DFT results

| formula | space group | system | measured | method | remark | theoretical band gap [eV] |
|---|---|---|---|---|---|---|
| rhombohedral Sb2Te3 | R-3m | +1.12% shear strain between [1-100] and [0001] | unstrained Sb2Te3 (layered quintuple-layer structure, R-3m): band gap 0.2 eV (scanning tunneling spectroscopy) | HSE06+D3 | - | 0.37 |
| tetragonal Al2CoCuRu2Ti2 | P-4m2 | - | - | HSE06 hybrid DFT | - | 0.00 |
| tetragonal CClN | I4mm | P = 1.5 GPa | - | HSE06+D3 | - | 6.63 |
| monoclinic Cr2Cu2S6Sb | C2/m | up-up-down magnetic order | - | HSE06 hybrid DFT | - | 0.00 |
| triclinic GeSe3Tl2 | P-1 | - | band gap 1.7 eV (triclinic) | TPSSh | - | 1.75 |
| monoclinic Pb4CdTe5 (lead cadmium telluride) | C2/m | - | - | r2SCANh | - | 0.88 |
| triclinic CaGeO7SiZr | P1 | -2.4% (001) biaxial strain | - | GLLB-SC | - | 8.17 |
| tetragonal Pt6InSb (platinum indium antimonide) | P4/mmm | cell parameters taken from Ni6InSb | - | HSE06 hybrid DFT | - | 0.00 |
| monoclinic WAlO4 (tungsten aluminum oxide) | C2/m | (100) biaxial strain, ε∥ = +3%, ε⊥ = 0 | - | HSE06 hybrid DFT | - | 2.20 |
| TiPdNi4 | F-43m | - | - | HSEsol | - | 0.00 |
| trigonal SSeSnZn | P3m1 | (0001) biaxial strain, ε∥ = +3%, ε⊥ = 0 | - | evGW0@r2SCAN | - | 1.59 |
| cubic intermetallic HfCu4Zn | F-43m | - | - | AM05 | - | 0.00 |
| ScGe2SbTe5 | P3m1 | at 3 GPa | - | evGW0@r2SCAN | doubtful | 0.35 |
| monoclinic ordered Ba0.5Sr0.5GeSe2 | P2/m | cell parameters taken from BaSrSn2Se4 | - | r2SCAN meta-GGA | - | 1.48 |
| hexagonal intermetallic Hf3IrPdIn3 | P-6 | +2% (11-20) biaxial strain | - | LDA (VWN) | - | 0.00 |
| triclinic BaCaZnSe3 (barium calcium zinc selenide) | P1 | ordering with P1 symmetry, 67% of pairs unlike | - | HSE06 hybrid DFT | - | 2.74 |
| orthorhombic intermetallic Fe3CoNi8 | Cmmm | - | - | HSE06 hybrid DFT | - | 0.00 |
| Sr9Cd4Bi9 | Pbam | - | - | HISS | - | 0.00 |
| tetragonal Pb3Zn2S5 (lead zinc sulfide) | I4/mmm | - | - | DFT (PBEsol) | - | 0.51 |
| orthorhombic Mg2AgF5 (magnesium silver fluoride) | Cmcm | - | - | HSE06 hybrid DFT | - | 4.33 |
| tetragonal intermetallic PtNi4 | I4/m | (001) biaxial strain, ε∥ = +2.4%, ε⊥ = 0 | - | BLYP | - | 0.00 |
| orthorhombic BC3W3 | Imm2 | cell parameters taken from V3BC3 | - | r2SCAN meta-GGA | - | 0.00 |
| cubic Cs2LiInCl6 (cesium lithium indium chloride) | Fm-3m | - | - | evGW@r2SCAN | - | 6.31 |
| Ca4ZnO5 | I4 | +1% biaxial strain in the (001) plane | - | HSE06 hybrid DFT | - | 4.66 |